compound; space group; system; experiment; theory; remark; result
HfSiC2; P-4m2; -; -; PBEsol; without LO-TO splitting; highest optical phonon frequency at Γ 747 1/cm
AlBN2; R3m; [0001] axis strained uniaxially by -0.5%; -; PBE0@PBE; -; theoretical E_gap 5.1 eV
W2GeSi; P-6m2; -; -; r²SCAN; -; "N(E) within ~0.2 eV of E_F 0.303 states/eV per atom; mean carrier speed at the Fermi energy 4.687 10⁵ m/s; Voigt–Reuss–Hill shear modulus 117.7 GPa; Young's modulus E in the Hill approximation 299.8 GPa; C11 295.9 GPa; C12 137.4 GPa"
MoP; P-6m2; +0.75% uniaxial strain along [1-100]; unstrained MoP (P-6m2): volume 14.35 Å³/atom (diffraction); PBEsol; -; average volume per atom 14 Å³/atom